Calculated properties

cubic SrCaGe [F-43m] by r2SCAN -> volume 34.0 Å³/atom; vs experiment: SrCaGe (Pnma): volume = 30.77 Å³/atom (diffraction)
orthorhombic Cs2Pt3S4 [Fmmm] by r2SCAN -> volume 27.4 Å³/atom; vs experiment: volume = 26.22 Å³/atom (diffraction)
monoclinic chromium tritelluride (CrTe3) [P21/c] by r2SCAN -> volume 30.8 Å³/atom
cubic NiCd [Fd-3m] by r2SCAN -> volume 15.2 Å³/atom; vs experiment: volume = 15.39 Å³/atom (diffraction)
hexagonal aluminium diboride (AlB2) [P6/mmm] by r2SCAN -> volume 8.5 Å³/atom
tetragonal CaNiGeN [P4/nmm] by r2SCAN -> volume 14.7 Å³/atom
wurtzite cobalt monoxide by r2SCAN+U+rVV10 -> volume 11.8 Å³/atom; vs experiment: CoO (Fm-3m): volume = 9.68 Å³/atom (diffraction)
BaS2 [C2/c] by r2SCAN+rVV10 -> volume 29.2 Å³/atom; vs experiment: volume = 29.04 Å³/atom (diffraction)
tetragonal Mg2HgZnSe4 [I-42m] by r2SCAN+rVV10 -> volume 25.7 Å³/atom
HgZn3Te4 [I-42m] by r2SCAN -> volume 30.1 Å³/atom
rhombohedral CaMgTe2 [R-3m] by r2SCANh -> volume 29.2 Å³/atom
orthorhombic PbCu2TeS2 [Cmc21] by r2SCAN -> volume 23.7 Å³/atom
MnAl2Si [P63/mmc] by r2SCAN -> volume 13.7 Å³/atom
orthorhombic Fe6GaAl5 [Cmmm] by r2SCAN -> volume 12.8 Å³/atom
johannsenite (CaMnSi2O6) by r2SCAN+U -> volume 11.6 Å³/atom; vs experiment: volume = 11.48 Å³/atom (diffraction)
cubic AlCrF6 [Fm-3m] by r2SCAN+U -> volume 12.7 Å³/atom
MgGa2Se4 [I-4] by r2SCAN+rVV10 -> volume 25.1 Å³/atom
orthorhombic LiSc2O3 [Cmmm] by r2SCAN -> volume 10.2 Å³/atom
monoclinic Co2As2O5 [C2/c] by r2SCAN+U -> volume 13.2 Å³/atom
trigonal CoScCl [P-3m1] by r2SCAN+rVV10 -> volume 19.3 Å³/atom
orthorhombic CoSeS [Pmn21] by r2SCAN -> volume 15.9 Å³/atom
hexagonal LiFeAlH6 [P63] by r2SCAN -> volume 7.8 Å³/atom
CdAsP [I212121] by HSEsol -> volume 23.0 Å³/atom
SrCu2Sn2 [I4/mmm] by r2SCAN -> volume 22.5 Å³/atom
monoclinic Al2VO5 [C2/c] by r2SCAN+U+rVV10 -> volume 9.1 Å³/atom
Sb2TeS2 [C2/m] by rev-vdW-DF2 -> volume 27.8 Å³/atom
orthorhombic FeCoSi [Pnma] by PBEsol -> volume 10.3 Å³/atom
trigonal SrCa2Sb2 [P-3m1] by r2SCAN -> volume 36.5 Å³/atom
TiSn(BO3)2 [R-3] by r2SCAN -> volume 11.1 Å³/atom
perovskite SrBiO3 by HSEsol -> volume 15.0 Å³/atom; vs experiment: volume = 15.38 Å³/atom (diffraction)
Mg2RhCu3 [R-3m] by r2SCAN -> volume 14.4 Å³/atom
orthorhombic Zn2SnSiN4 [Pmn21] by HSE06 -> volume 11.7 Å³/atom